DFT results

According to rigid-ion Morse (force field), Si2GeO6 (C222) (+1.5% biaxial strain in the (100) plane) has an energy relative to the unstrained cell of 4.028 meV/atom and a mean in-plane stress, positive in tension of 2.895 GPa.

At the r²SCAN+rVV10 level, the tungsten sulfide WS2 (No. 194) shows a lowest optical phonon at the zone centre (negative if imaginary) of 24.86 cm⁻¹.

At the SevenNet-0 (machine-learned potential) level, ScAlO3 (R-3) (R3 order with 36% unlike pairs) shows a shear modulus (Hill average) of 83.62 GPa, a Young's modulus (Hill average) of 220.4 GPa, a highest zone-centre vibration of the computed cell of 735.8 cm⁻¹, an energy relative to the R3c order of 59.73 meV/atom, a Poisson's ratio (Hill average) of 0.318 and a longitudinal speed of sound in a polycrystal of 9.022 km/s. In experiments on ScAlO3 (perovskite, Pnma), the shear modulus is 140 GPa (isotropic aggregate) and the longitudinal speed of sound is 10.08 km/s (isotropic aggregate).

At the DFT-LDA level, the lead silicide PbSi9 (No. 119) shows a formation energy of 0.1 eV/atom.

At the r2SCAN meta-GGA level, CGe2SnZr2 (No. 119) (-4.5% biaxial strain in the (001) plane, other dimensions held) shows a density of states within about 0.2 eV of the Fermi level of 0.372 states/eV per atom, an energy relative to the unstrained cell of 60.84 meV/atom and a mean in-plane stress, positive in tension of -9.975 GPa.

According to DFT (PBE), C3N5Nb6Zr2 (No. 156) (+1.5% biaxial strain in the (0001) plane) has a density of states within about 0.4 eV of the Fermi level of 0.538 states/eV per atom, an energy relative to the unstrained cell of 7.006 meV/atom and a mean in-plane stress, positive in tension of 5.814 GPa.

At the HSE06@PBE level, ordered SnS1.5Se0.5 (No. 156) (-3.6% biaxial strain in the (0001) plane, other dimensions held) shows a calculated band gap of 0.9 eV.

At the RPBE level, L21 GeMnRh2 shows a calculated band gap of 0.0 eV.

At the DFT (PBE) level, TaVN2 (Imm2) (-4.5% uniaxial strain along [010]) shows an energy relative to the unstrained cell of 53.37 meV/atom and a uniaxial stress, positive in tension of -39.00 GPa.

According to PET-MAD-S 1.6 (machine-learned potential), δ′-NbN (P63/mmc) (+2.4% biaxial strain in the (0001) plane) has a volume of 11 Å³/atom. In the lab, unstrained NbN (P63/mmc) shows a volume of 10.55 Å³/atom (diffraction).

At the DFT (PBE) level, intermetallic Zn5Ga3 (No. 166) (remark: doubtful: it includes the strain energy of another functional's geometry) shows a formation energy of 0.0 eV/atom.

At the DFT (PBEsol) level, intermetallic FePtPdNi (No. 47) shows a density of states within about 0.2 eV of the Fermi level of 0.910 states/eV per atom, a mean Fermi velocity of 3.148 10⁵ m/s, a spin polarisation near the Fermi level of -55.88 % and a largest spin moment on one atom of 3.123 μB.